Calculated properties

| formula | space group | theory | remark | average volume per atom [Å³/atom] | measured |
|---|---|---|---|---|---|
| MoOBrCl3 | P1 | r2SCAN+rVV10 | - | 23.7 | - |
| BiSO | I4/mmm | GGA-PBEsol | - | 18.5 | - |
| Al4GaFe7 | P-3m1 | PET-OMat-S (machine-learned potential) | - | 12.3 | - |
| Mo3HfS4Te2Se2 | Cm | PET-MAD-S 1.6 (machine-learned potential) | - | 22.2 | - |
| Co3MoTi4 | P4/mmm | EAM (force field) | - | 14.9 | - |
| BiYO4 | C2/c | HSE | - | 13.1 | - |
| SrTeH6 | C2/m | GGA-PBEsol | doubtful | 20.5 | - |
| CoTeI | P2_1/m | r2SCAN+rVV10 | - | 26.1 | - |
| Cu3Co | C2/m | MEAM (force field) | - | 11.8 | - |
| Mo2Ti3HfC4N2 | C2 | TM | - | 10.3 | - |
| AgAs2 | P2_1/c | GGA-PBEsol | - | 22.1 | - |
| ZnNiCaSr | R3m | MACE-MPA-0 (machine-learned potential) | - | 29.5 | - |
| Al4CuNi | P-3m1 | r²SCAN | - | 13.8 | - |
| CdNa2Br2Cl2 | Cmmm | LDA | - | 24.4 | - |
| VNb2Ge6 | C222 | GGA-PBEsol | - | 15.4 | - |
| In3Au3Ba | Pmmn | SevenNet-l3i5 (machine-learned potential) | - | 25.2 | - |
| Mo2GeSi3 | P4mm | GGA-PBEsol | - | 13.7 | - |
| In2Al6As6BiSb | Cm | r²SCAN | - | 26.1 | - |
| SnCr6NbGe5 | P-6m2 | GGA-PBEsol | - | 13.9 | - |
| Rb4OBr2 | I4/mmm | SevenNet-0 (machine-learned potential) | - | 38.1 | volume 36.52 Å³/atom (diffraction) |
| LiCa2NTe | C2/m | GGA-PBEsol | doubtful: it relaxed to a cell whose proportions differ from the given one's by over 8% | 19.7 | - |
| CoRbKF6 | F-43m | TM | doubtful | 14.9 | - |
| KCs5H4F2 | C2/m | GGA-PBEsol | - | 27.6 | - |
| In2AgAu2 | Pmmn | PET-OMat-S (machine-learned potential) | - | 21.9 | - |
| CsIBr2 | R-3m | r²SCAN | - | 40.7 | - |
| Pb3Sn2SeTe4 | I4/mmm | MACE-MPA-0 (machine-learned potential) | - | 33.3 | - |
| Pb5Sn3S2Se4Te2 | I4/mmm | r²SCAN | - | 29.5 | - |
| Al2PSb | I-42d | r2SCAN+D3(BJ) | - | 24.2 | - |
| Ga6P5Sb | Cm | MACE-MPA-0 (machine-learned potential) | - | 21.9 | - |
| MgNiIn | Pnma | r2SCAN+rVV10 | - | 18.6 | - |
| In2Mg6Sr | P4/mmm | GGA-PBEsol | - | 25.4 | - |
| AgLiC2 | P-6m2 | r²SCAN | - | 16.4 | - |